Calculated properties

compound  symmetry  case  functional  remark  result  measured
CsAgCu2Te2  P-1  -  DFT-HSE06  -  computed VBM–CBM gap 1.3 eV  -
WSe2  P-6m2  -  DFT-HSE06  -  computed minimum direct energy gap 2.01 eV  WSe2 (2H, P63/mmc): smallest direct gap = 1.73 eV
Cs2CoMnF6  Fm-3m  -  DFT-HSE06  -  Eg^HSE06 4.97 eV  -
Hg3Te2Cl2  I213  -  DFT-r2SCAN  -  theoretical density 7.28 g/cc; E_hull (compound itself excluded from the hull) -47 meV per atom; cohesive energy (E_coh) 1.75 eV per atom  density = 7.12 g/cm³ (powder)
Rb2SnBi2  Ibam  -  DFT-PBE  -  cell volume per atom 48 Å^3/atom  -
ReGaSi  P4/nmm  -  DFT-r2SCAN  -  theoretical density 11.56 g/cc; E_hull (compound itself excluded from the hull) -47 meV per atom; cohesive energy (E_coh) 5.34 eV per atom  -
Cs2RbInBr6  Fm-3m  -  DFT-r2SCAN  -  electronic part of the relative permittivity at the r²SCAN level 2.86  -
NaLiThTeO6  P21  -  DFT-r2SCAN  -  cell volume per atom 12 Å^3/atom  -
V4C2N  C2  -  DFT-r2SCAN  -  theoretical density 5.84 g/cc; E_hull (compound itself excluded from the hull) 35 meV per atom; cohesive energy (E_coh) 6.35 eV per atom; total DOS at the Fermi energy 0.50 per eV per atom  -
Co4Si3B  R3  -  DFT-r2SCAN  -  theoretical density 6.88 g/cc; cohesive energy (E_coh) 5.20 eV per atom; total DOS at the Fermi energy 0.289 per eV per atom  -
Ca2CoTeO6  P21/c  -  a test of r2SCAN+U's magnetic order (no splitting calculated)  -  HSE06-calculated average altermagnetic (AM) splitting of opposite-spin bands 0.000 eV  -
NaAlPCl7  R3  -  DFT-PBE  -  ΔHf -1.3 eV per atom  -
CuFeVO5  C2/c  -  r2SCAN+U  -  magnetization M 0.0 μ_B/atom  -
LaPaO4  I41/amd  -  DFT-r2SCAN  -  theoretical density 8.56 g/cc; E_hull (compound itself excluded from the hull) 36 meV per atom; cohesive energy (E_coh) 7.56 eV per atom  -
SrEr2O4  Pnma  -  DFT-HSE06  4f moments left out  magnetization M 0.0 μ_B/atom  -
Ag2HgSiTe4  Pmn21  -  r2SCAN+rVV10  -  ΔHf -0.1 eV per atom  -
LiMnNiSi  P4/nmm  -  DFT-r2SCAN  -  ΔHf -0.3 eV per atom  -
Th3Al4  Immm  -  DFT-r2SCAN  -  cell volume per atom 26 Å^3/atom  -
Hf2Ti3Ni2Os3  P4mm  -  DFT-r2SCAN  -  theoretical density 13.07 g/cc; E_hull (compound itself excluded from the hull) 63 meV per atom; cohesive energy (E_coh) 6.67 eV per atom; total DOS at the Fermi energy 0.41 per eV per atom  -
BaHgCrF4  I-4m2  -  r2SCAN+U  -  magnetization M 0.0 μ_B/atom  -
Mg(ClO4)2  P21/c  -  DFT-r2SCAN  -  ΔHf -0.5 eV per atom  formation enthalpy = -135.97 kcal/mol (298 K)
Li5TaO5  I-4  -  r2SCANh  -  ΔHf -2.5 eV per atom  -
BiPt4Te3  Imm2  -  DFT-r2SCAN  -  ΔHf -0.2 eV per atom  -
CdMnI4  Cm  -  r2SCAN+rVV10  the magnetic order is undecided  largest local moment 4.53 Bohr magnetons; spontaneous magnetization 0.08 T; FM stabilisation energy against the most favourable competing order -17 meV per magnetic atom  -
TaOI2  C2/m  -  DFT-PBE  -  cell volume per atom 31 Å^3/atom  volume = 26.61 Å³/atom (293 K, diffraction)
cubic ZrOS  -  spin-paired calculation  r2SCAN+rVV10  -  shear modulus G 59.2 GPa; Young's modulus (Y) 157 GPa  -
Na2WTcO6  P21/m  -  r2SCAN+rVV10  -  computed VBM–CBM gap 0.1 eV  -
MnWF5  Amm2  -  r2SCAN+U  -  theoretical density 4.77 g/cc  -
K2AuH4  I4/mmm  -  DFT-r2SCAN  -  ΔHf -0.2 eV per atom  -
MnTi4(PO4)6  R-3  -  r2SCAN+U  -  computed VBM–CBM gap 3.0 eV  -
KTaF6  Cmme  -  DFT-r2SCAN  -  magnetization M 0.0 μ_B/atom  -
Ba2YInS5  Cmc21  -  r2SCAN+rVV10  -  theoretical density 4.45 g/cc; E_hull (compound itself excluded from the hull) 5 meV per atom; cohesive energy (E_coh) 5.03 eV per atom  -